DFT results

ZnCdW2Se8 (P2) by DFT-LDA => computed band gap 0.00 eV
SrMgGaGe2 (I-4m2), (100) surface, 6.5 Å film by HSE12s => computed band gap 0.00 eV
Ti2VFe (P4/mmm), (110) surface, 4.1 Å film by HSE06 hybrid DFT => computed band gap 0.00 eV
Co3Zn (P-6m2), (11-20) surface, 3.8 Å film by HSE06 hybrid DFT => computed band gap 0.00 eV
Zr4Cu3 (I4/mmm), (101) surface, 12.7 Å film by DFT-LDA => computed band gap 0.00 eV
Cu3VSTe3 (R3m) by HSE06 hybrid DFT => computed band gap 1.13 eV
AgAu3Hg4Se3S (P1) by HSE06 hybrid DFT => computed band gap 0.95 eV
Ba2Ag (I4/mmm), (101) surface, 11.7 Å film by DFT (PBEsol) => computed band gap 0.00 eV
YSi2, (10-11) slab, about 8 Å thick by HISS => computed band gap 0.00 eV
Mg2Cd4Te3Se3 (P1) by r2SCAN meta-GGA => computed band gap 1.54 eV
Fr3KBr2Cl2 (Cmmm) by HSE06 hybrid DFT => computed band gap 5.11 eV
Ta2NbCN2 (P3m1) by OFR2 => computed band gap 0.00 eV
CaZn2GaSi (I-4m2) by r2SCAN+SOC => computed band gap 0.00 eV
Al5PAsSb3 (Imm2), (010) surface, 4.2 Å film by HSE06 hybrid DFT => computed band gap 1.75 eV
LaMnAl3 (Pm-3m) by DFT (PBEsol) => computed band gap 0.00 eV
Mg8La, (110) slab, about 14 Å thick ({100} on the underlying cubic axes), with Cd for the outermost Mg by HSE03+SOC => computed band gap 0.00 eV
GeSi2 (Pmna), (001) surface, 8.3 Å film, hydrogen-capped by HSE06 hybrid DFT => computed band gap 1.96 eV
ZnSbI (Cmcm) by HSE12+SOC => computed band gap 1.38 eV
La2AsTe (Pmmn) by r2SCAN meta-GGA => computed band gap 0.00 eV
Pd2Te2SeS (P3m1), two-dimensional structure, 1 layer by r2SCAN meta-GGA => computed band gap 0.00 eV
Ca8Pd5AuZn2 (Fmm2) by HSE06 hybrid DFT => computed band gap 0.00 eV
WMoS3Se (C2/m), two-dimensional structure, 2 layers by HSE06+D3(BJ) => computed band gap 1.77 eV
Pd7BiTe2 (I4/mmm) by DFT (PBEsol) => computed band gap 0.00 eV
Pd5Sn2 (Ibam), (110) surface, 11.5 Å film by HISS => computed band gap 0.00 eV
BaFeRhP2 (I-4m2), (100) surface, 3.8 Å film by r2SCAN meta-GGA => computed band gap 0.00 eV
TlLaCu2Cl6 (R-3) by r2SCAN meta-GGA => computed band gap 2.80 eV
Ag7Au2 (C2/m) by HISS => computed band gap 0.00 eV
Rb2MnHgCl6 (Fm-3m), (100) surface, 10.8 Å film by DFT (PBEsol) (remark: not the ground state) => computed band gap 0.00 eV
Ba2AuN (R-3m) by HSE12s+SOC => computed band gap 1.08 eV
Ba2Cu2Cd2S5 (C2/m), (100) surface, 13.2 Å film by HISS+SOC => computed band gap 2.66 eV [expt.: bulk Ba2Cu2Cd2S5 (C2/m): band gap 2.21 eV (UV-vis diffuse reflectance)]
Pb3SSe2 (P21/m), (010) surface, 4.3 Å film by TPSS => computed band gap 1.74 eV
InSiTe3 (P-31m), sheet, 1 layer by PBEsol+D3(BJ) => computed band gap 0.90 eV